rutile ZnF2 by PBE -> computed energy band gap 3.50 eV; vs experimental value: band gap = 7.0 eV
Al3GaSe2S2, two-dimensional crystal by PBEsol (remark: doubtful) -> ionization potential 5.78 eV
CdSnS2 (space group R3m), two-dimensional crystal, 1 layer by rev-vdW-DF2 -> formation energy from the elements -0.35 eV per atom
(100) β-Ga2O3 surface (space group C2/m), 6.0 Å film by PBEsol -> average nearest-neighbour interatomic distance 1.868 angstrom, slab thickness d between the centres of the outermost atoms 4.115 angstrom, shortest nearest-neighbor distance 1.853 angstrom
(101) Li2PdH4 surface (space group I4/mmm), 14.7 Å film by PBEsol (remark: doubtful: it includes the strain energy of another functional's geometry) -> surface energy 0.26 J m⁻²
AuMn (space group Pm-3m), neutral Au vacancy, 32-atom cell by PBEsol -> density of electronic states g(E) within roughly 0.4 eV on either side of the Fermi level 0.618 states/eV per atom, total magnetic moment per cell 0.000 μB, largest local spin magnetic moment μ_spin 3.825 μB
GaAlSe3 (space group Cm), (010) surface, 5.7 Å film by PBEsol -> average nearest-neighbour interatomic distance 2.379 angstrom, slab thickness d between the centres of the outermost atoms 6.703 angstrom, shortest nearest-neighbor distance 2.324 angstrom
Zr4Co4BiSb3 (space group P-43m) by PBEsol -> cell volume per atom 18.5 Å3/atom
hcp Zn (space group P63/mmc), (11-20) surface, 9.2 Å film by PBE -> surface energy 1.03 J m⁻²; vs experimental value: Zn (P63/mmc): mean surface energy = 0.83 J/m² (solid at melting point)
Nb2WMo2 (space group R-3m) by PBEsol -> unit-cell parameter a 4.507 angstrom, lattice parameter c 13.80 angstrom, calculated density 11.52 g/cm3, average nearest-neighbour interatomic distance 2.735 angstrom, shortest nearest-neighbor distance 2.723 angstrom
tetragonal TlInTe2 (space group I4/mcm) by MACE-MPA-0 (machine-learned potential) -> cell volume per atom 35.0 Å3/atom; vs experimental value: volume = 32.38 Å³/atom (diffraction)
ScNbO4 (space group I-4m2) by PBEsol -> unit-cell parameter a 3.925 angstrom, lattice parameter c 10.16 angstrom, calculated density 4.283 g/cm3, average nearest-neighbour interatomic distance 1.986 angstrom, average bond length from Nb to its 6 closest atoms 1.981 angstrom